LaCo2As2 (I4/mmm): theory against experiment

### Net moment
| source | value | notes |
|---|---|---|
| LDA | 0.309 μB/atom | calculated |
| GGA-PBE | 0.331 μB/atom | calculated |
| HSE06 | 0.462 μB/atom | calculated |
| r²SCAN | 0.404 μB/atom | calculated |
| optB86b-vdW | 0.33 μB/atom | calculated |
| GGA-PBEsol | 0.33 μB/atom | calculated |
| HSE03 | 0.461 μB/atom | calculated |
| rSCAN | 0.4 μB/atom | calculated |
| WC | 0.338 μB/atom | calculated |
| MS2 | 0.342 μB/atom | calculated |
| experiment | 0.2 μB | saturation moment per atom, single crystal, 2 K, magnetization against field |

### Volume
| source | value | notes |
|---|---|---|
| GGA-PBEsol | 16.62 Å³/atom | calculated |
| SevenNet-l3i5 (machine-learned potential) | 17.41 Å³/atom | calculated |
| r²SCAN | 17.26 Å³/atom | calculated |
| SevenNet-0 (machine-learned potential) | 17.44 Å³/atom | calculated |
| GGA-PBE | 17.45 Å³/atom | calculated |
| LDA | 16.28 Å³/atom | calculated |
| PET-OMat-S (machine-learned potential) | 17.44 Å³/atom | calculated |
| experiment | 17.21 Å³/atom | 298 K, diffraction |

### Lattice constant c
| source | value | notes |
|---|---|---|
| GGA-PBEsol | 10.24 Å | calculated |
| GGA-PBE | 10.56 Å | calculated |
| experiment | 10.52 Å | 298 K, diffraction |